First-principles data

- AlMnLa2O6 (C2/m): revPBE calculated band gap 0.0 eV
- SnGe3Si2N8 (Pm), +0.5% biaxial strain in the (001) plane: HSE06@PBE calculated band gap 3.9 eV
- Zn2As3I (C2/c), +0.75% uniaxial strain along [010]: HSE06@PBE calculated band gap 1.6 eV
- Ge2ZrTiO6 (Fm-3m): HSEsol calculated band gap 2.7 eV
- TaScS2Te2 (P3m1): DFT-LDA calculated band gap 0.0 eV
- WTe2 (R3m): GW (G0W0 from PBE) calculated band gap 1.1 eV [experimental value: WTe2 (1T', 6-layer polytype): band gap = 0.06 eV (quantum spin Hall monolayer on bilayer graphene/6H-SiC, ARPES)]
- AlGa3P2As2 (Amm2): HSE06@PBE calculated band gap 1.8 eV
- SnZn6Ge (Pmm2), on the lattice of Cu6SnGe: r2SCAN meta-GGA calculated band gap 0.0 eV
- ZrSiO4 (F-43m): r2SCAN meta-GGA calculated band gap 5.4 eV [experimental value: ZrSiO4 (body-centred tetragonal, I41/amd): band gap = 6.5 eV (approximate)]
- cubic HfO2: HSE06@PBE calculated band gap 5.7 eV [experimental value: HfO2 (phase not stated): band gap = 5.9 eV]
- hexagonal AlYO3 (P63/mmc): PBE0@PBE calculated band gap 6.1 eV
- high-temperature clinoenstatite (MgSiO3) (C2/c), +1.5% biaxial strain in the (001) plane, other dimensions held: HSE06@PBE calculated band gap 6.2 eV [experimental value: unstrained MgSiO3 (enstatite, Pbca): band gap = 8.8 eV (300 K, normal-incidence specular reflectance)]
- In2SeS (P-3m1): PBE+D3(BJ) calculated band gap 0.6 eV
- BeO (F-43m): HSE06 hybrid DFT calculated band gap 8.6 eV [experimental value: BeO (wurtzite, P63mc): band gap = 10.6 eV]
- WMoS3Se (P3m1): HSE06@PBE calculated band gap 1.3 eV
- ScInO3 (P63/mmc), on the lattice of InGaO3: mBJ calculated band gap 4.8 eV
- GeSc2SeTe3 (Imm2), +4.5% biaxial strain in the (100) plane, other dimensions held: DFT (PBE) calculated band gap 0.4 eV
- AlBP2 (P-6m2): GW (G0W0 from PBEsol) calculated band gap 1.4 eV
- CaNa2NI (P4/mmm), +1.5% uniaxial strain along [100]: DFT (PBE) calculated band gap 0.0 eV
- Hf2ZrS4Se2, sheet, +3.2% uniaxial strain along a shortest lattice vector, other dimensions held: r2SCAN meta-GGA calculated band gap 1.5 eV
- GeSiO4 (P-6m2): r2SCAN meta-GGA calculated band gap 5.0 eV
- H3TeCCl3 (P21/c), -1% uniaxial strain along [010]: r2SCAN+D3(BJ) calculated band gap 3.4 eV
- HfSSe (P-3m1), P-3m1 order with 25% unlike pairs: PBE+D3(BJ) calculated band gap 0.6 eV
- NbBiSr2Te6 (P-3m1): DFT (PBE) calculated band gap 0.0 eV